DFT results

scandium orthophosphate (ScPO4) (Cmmm) / PBEsol / electron effective mass 0.52 electron masses
TiAl5Mo3Ni3 (Cmm2) / MACE-MPA-0 (machine-learned potential) / highest zone-centre vibration of the computed cell 339.9 cm⁻¹
3R-copper gallium oxide / PET-OMAD-S (machine-learned potential) / mean lattice thermal conductivity at 300 K 17.57 W/(m K) / lattice thermal conductivity across the c axis at 300 K 13.14 W/(m K) / lattice thermal conductivity along the c axis at 300 K 26.42 W/(m K) / mean lattice thermal conductivity at 300 K with a single isotope of each element 17.82 W/(m K)
Ni2PdSn (P4/mmm) / MS-B86bl (remark: doubtful: the average over energy may be far from the value at the Fermi level itself, and can even change the other way) / density of states within about 0.4 eV of the Fermi level 0.691 states/eV per atom
NiSn (P63/mmc) / r2SCAN / volume 17.0 Å³ per atom; vs experimental value: volume 18.18 Å³/atom (diffraction)
Cs5AuO2Te (P4/mmm) / GAM / shear modulus (Hill average) 6.41 GPa / Young's modulus (Hill average) 17.03 GPa / elastic constant C11 27.18 GPa / elastic constant C12 7.91 GPa / elastic constant C13 11.14 GPa
ZrTiSe4Br4 (C2) / HSE06+D3(BJ) / volume 25.0 Å³ per atom
BaSr5Ni2O8 (C2) / LDA+U / magnetic moment 0.25 μB per atom